- LiPr2Se3H in Immm: MACE-MPA-0 (machine-learned potential) K0 63 GPa
- Mo3SiGe5 in C2: HSE (remark: doubtful: it includes the strain energy of another functional's geometry) alloy formation enthalpy from the P6222 parent compounds MoSi2 and MoGe2 14.47 meV/atom
- MgZn4SeTe4 in Imm2: DFT-LDA electron effective mass 0.09 m_e
- Cs2AuScH6 in Cm: rMS-RPBEl (remark: doubtful: it includes the strain energy of another functional's geometry) formation enthalpy -0.2 eV atom⁻¹
- MgZn5Se6 in Pmm2: HSE calculated lowest direct band-gap energy E_dir 2.576 eV
- Lu5N4 in R-3m: rVV10 electronic density of states near the Fermi level (within about 0.2 eV) 0.329 states/eV per atom
- B19 VPt in Pmma, -1.6% strain applied along the [010] axis: GGA-PBEsol lowest q = 0 optical phonon frequency ν_opt (minus sign if imaginary) 96.18 cm^-1
- GeTiO4 in Cc, +2% biaxial strain parallel to (100), zero out-of-plane strain: r²SCAN strain energy per atom 0.833 meV/atom, average in-plane stress (tensile positive) 0.399 GPa
- BaCaZnP2 in Cmc21: HSE calculated bandgap 1.2 eV
- CsRbCa2AsSb in P4mm: QSGW calculated bandgap 2.7 eV
- Ti3RuRh2 in P4/mmm: MS2 electronic density of states near the Fermi level (within about 0.2 eV) 0.957 states/eV per atom
- CsKSbF6 in P3m1: r²SCAN electronic density of states near the Fermi level (within about 0.2 eV) 0.462 states/eV per atom, shear modulus (VRH average) 10.83 GPa, polycrystalline Young's modulus (Hill) 28.58 GPa, elastic stiffness constant C11 44.03 GPa, elastic stiffness constant C12 25.37 GPa, elastic stiffness constant C13 18.78 GPa
- In4Al3Sb6As in R3m: HSE V/N 32 Å³ per atom
- ordered ZnS0.5Se0.5 in I-42d, +1% biaxial strain parallel to (110), zero out-of-plane strain: HSE calculated lowest direct band-gap energy E_dir 2.664 eV, strain energy per atom 2.127 meV/atom, average in-plane stress (tensile positive) 1.551 GPa
- TiRuCuSn in I-4m2: PET-OMAD-S (machine-learned potential) (remark: without LO-TO splitting) highest Γ-point phonon frequency 249 cm^-1
- Cd7S4TeSe2 in Cm: r²SCAN+D4 hole effective mass (harmonic mean over directions) 0.384 m_e
- CsKSn2O3 in C2: GGA-PBEsol lowest q = 0 optical phonon frequency ν_opt (minus sign if imaginary) 52.73 cm^-1, mean electronic dielectric constant ε∞ 4.859, directionally averaged long-wavelength refractive index 2.204
- BeCd2Hg2Se5 in I-4m2: r²SCAN (remark: without LO-TO splitting) highest Γ-point phonon frequency 453 cm^-1
- MgO in Fm-3m, +1.5% uniaxial strain along [111]: GGA-PBEsol (remark: without LO-TO splitting) highest Γ-point phonon frequency 376 cm^-1 [expt.: unstrained MgO (rocksalt, Fm-3m): highest zone-centre phonon = 396.5 cm⁻¹ (single crystal, 295 K, infrared reflectance)]
- TaTiHf4Si4 in P4/m: PET-OMat-S (machine-learned potential) K0 158 GPa
- Na2CdTiO4 in I-4: PBEsol+U mean electronic dielectric constant ε∞ 3.329, directionally averaged long-wavelength refractive index 1.825, birefringence Δn (ne − no) 0.069
- ordered Si0.5Ge0.125Sn0.375 in Cmm2: DFT-LDA electronic density of states near the Fermi level (within about 0.2 eV) 0.024 states/eV per atom
- manganese aluminum (MnAl) in Pm-3m, (111) biaxial strain, ε = +1%: SCAN+rVV10 calculated bandgap 0.0 eV
- BaMgCuAs2 in I-4m2: HSE (remark: doubtful: it relaxed to a cell whose proportions differ from the given one's by over 8%) electronic density of states near the Fermi level (within about 0.2 eV) 0.416 states/eV per atom, shear modulus (VRH average) 28.29 GPa, polycrystalline Young's modulus (Hill) 71.87 GPa, elastic stiffness constant C11 112.0 GPa, elastic stiffness constant C12 22.00 GPa, elastic stiffness constant C13 36.77 GPa